[r2SCAN0] CSi2O6 (C2, #5): computed direct band gap = 9.699 eV
[HSE06@PBE] HgBr2 (P42/nmc, #137), -1% biaxial strain parallel to (001): computed direct band gap = 2.417 eV; vs lab value: unstrained HgBr2 (Cmc21): band gap 3.5 eV (end member of Hg(Br,I)2 series)
[GGA-PBEsol] Hf2SiGeO8 (P2/m): computed direct band gap = 1.735 eV
[GGA-PBEsol] K2GaBO4 (F-43m, #216), external pressure of 5 GPa: computed direct band gap = 3.627 eV
[r2SCAN+D3(BJ)-ATM] pyrochlore Bi2Sn2O7 (Fd-3m): computed direct band gap = 3.489 eV
[GGA-PBE] B3 AlP, -0.8% biaxial strain parallel to (111): computed direct band gap = 3.147 eV; vs lab value: unstrained AlP (F-43m): smallest direct gap 3.6 eV (298 K, at zone centre)
[HSE] WMoS4, sheet: computed direct band gap = 2.237 eV
[GGA-PBEsol] La2ScAlO6 (P4/mmm, #123), external pressure of 1.5 GPa: computed direct band gap = 2.852 eV
[optB88-vdW] W2Se3Te (P3m1, #156), under biaxial strain of +1% in the (0001) plane, other dimensions fixed: computed direct band gap = 0.863 eV
[GGA-PBE] Na2CoGaO4 (P-3m1) (remark: doubtful): computed direct band gap = 1.119 eV
[GW (G₀W₀@PBEsol)] Na2Be3S4 (P-6m2), +2.4% biaxial strain in the (0001) plane: computed direct band gap = 4.163 eV
[HSE06@PBE] CdZnF4 (I41/amd, #141): computed direct band gap = 5.001 eV
[GGA-PBEsol] KMgBi (P4/nmm, #129), [100]–[001] shear strain: +2.25%: computed direct band gap = 0.462 eV; vs lab value: unstrained KMgBi (P4/nmm): band gap 0.02 eV (single crystal, 5.2 K, scanning tunnelling spectroscopy)
[HSE06@PBE] LuTaO4 (P-4m2, #115), external pressure of 5 GPa: computed direct band gap = 5.047 eV
[LDA] Bi2Sc4SeTe8 (Cm): computed direct band gap = 0.698 eV
[GGA-PBE] GaAl3O6 (Cm, #8), under biaxial strain of +2% in the (100) plane, other dimensions fixed: computed direct band gap = 3.543 eV; vs lab value: GaAl3O6 (alloy, R-3c): band gap 7.88 eV (film, XPS energy-loss onset)
[r2SCAN+rVV10] RbMgBO3 (P63/mmc, #194): computed direct band gap = 4.985 eV
[HSE06@PBE] Ag2PdBr4 (P4/mmm, #123), keeping the K2PdBr4 lattice: computed direct band gap = 2.224 eV
[HSE06@PBE] YGaAl2N4 (P-42m, #111): computed direct band gap = 3.790 eV
[WC] B3 BeS, under uniaxial strain of +1.5% in the [001] direction: computed direct band gap = 5.450 eV
[PBEsol0] SnGeS2 (Pmn21), +3.6% shear strain between [001] and [100]: computed direct band gap = 2.193 eV
[r²SCAN] ScInGa2O6 (P3m1), at 2 GPa: computed direct band gap = 2.680 eV
[r²SCAN] SnSiO4 (Pmma): computed direct band gap = 3.058 eV
[r²SCAN] HfWO5 (Pm, #6), under uniaxial strain of +2.4% in the [001] direction: computed direct band gap = 1.258 eV
[HSE06@PBE] W3MoSe6Te2 (P3m1, #156): computed direct band gap = 1.757 eV
[MS2] InGaNAs (Cm, #8) (remark: doubtful: the gap is so narrow that the bands may be crossed or inverted): computed direct band gap = 0.240 eV
[GGA-PBE] MgLa2O4 (I4/mmm, #139), [110]–[001] shear strain: +2.25%: computed direct band gap = 2.634 eV
[mBJ] Zn5SSe3Te (Imm2): computed direct band gap = 2.422 eV
[LDA] In2AlSb3 (I-4m2, #119), keeping the In2GaSb3 lattice: computed direct band gap = 0.335 eV
[HSE06@PBE] LiAlW2O8 (P2, #3), -2.25% biaxial strain parallel to (100): computed direct band gap = 5.021 eV
[GW (G₀W₀@PBE)] SnSi7 (P-43m, #215), uniaxial strain ∥ [110]: +1.5%, transverse dimensions constant: computed direct band gap = 0.599 eV
[GGA-PBE] InAl6Sb7 (R3m, #160): computed direct band gap = 0.697 eV